MACE-MPA-0 (machine-learned potential) predicts that Mn3AuN in P-4m2, no. 115 (remark: doubtful) has a shear modulus (Hill average) of 71.75 GPa, a Young's modulus (Hill average) of 180.9 GPa, a highest zone-centre vibration of the computed cell of 553.1 cm⁻¹, a Poisson's ratio (Hill average) of 0.260, a longitudinal speed of sound in a polycrystal of 4.718 km/s and a transverse speed of sound in a polycrystal of 2.686 km/s.
LDA predicts that CdZn2SeTe2 in P2, no. 3 (+1.2% uniaxial strain parallel to [010]) (remark: without LO-TO splitting) has a top optical phonon of 208 cm⁻¹.
PET-OMat-S (machine-learned potential) predicts that CrHfAs2 in P-3m1, no. 164 (under biaxial strain of +2% in the (0001) plane) has a highest zone-centre vibration of the computed cell of 230.0 cm⁻¹, an energy relative to the unstrained cell of 5.679 meV/atom and a mean in-plane stress, positive in tension of 2.056 GPa.
rVV10 gives ordered PtS1.5Te0.5 in P3m1, no. 156 (under biaxial strain of +1.5% in the (0001) plane) a density of states within about 0.2 eV of the Fermi level of 0.266 states/eV per atom, an energy relative to the unstrained cell of 4.406 meV/atom and a mean in-plane stress, positive in tension of 2.257 GPa.
HSE06 predicts that MgCd5S6 in Cm, no. 8 has a volume of 25.0 Å³ per atom.
PET-MAD-S 1.6 (machine-learned potential) gives CsIn2ClBr2 in I4/mmm, no. 139 an energy of formation of -1.28 eV per atom.
PBEsol+SOC predicts that ordered LaMg0.5Cd0.5 in P4/mmm, no. 123 has a density of states within about 0.2 eV of the Fermi level of 1.167 states/eV per atom and a mean Fermi velocity of 2.723 10⁵ m/s.
PET-OMat-S (machine-learned potential) gives ZnSnBi2 in I-42d, no. 122 a volume of 36.3 Å³ per atom.
r2SCAN+SOC gives TiIr3 in P63/mmc a volume of 14.3 Å³ per atom. When TiIr3 (Pm-3m) is measured, the volume is 14.21 Å³/atom (diffraction).
HSE06 gives Ru in Cmcm, no. 63 a density of states within about 0.4 eV of the Fermi level of 0.635 states/eV per atom.
LDA predicts that α-Si3N4 in P31c (remark: doubtful: it includes the strain energy of another functional's geometry) has an energy of formation of -1.49 eV per atom. When Si3N4 (P31c) is measured, the formation enthalpy is -828.9 kJ/mol (α).
PET-OMAD-S (machine-learned potential) predicts that Zn3STe2 in P-3m1, no. 164 has an energy of formation of -0.25 eV per atom.
OFR2 gives La2Au3Ga in Pmm2 an energy of formation of -0.86 eV per atom.
r²SCAN gives MgGeAsP in I212121, no. 24 a volume of 23.3 Å³ per atom.
r²SCAN predicts that Li3H3I2ClBr3 in Cm, no. 8 (+1% (001) biaxial strain, out-of-plane dimension fixed) has a static permittivity of 5.0.
SOGGA gives AlGa2P2Sb in Cm a volume of 22.5 Å³ per atom.